ScCoGe2 (Pbam): theory against experiment

Volume: calculated: DFT-r2SCAN 15.24 Å³/atom | experiment: 15.38 Å³/atom (diffraction)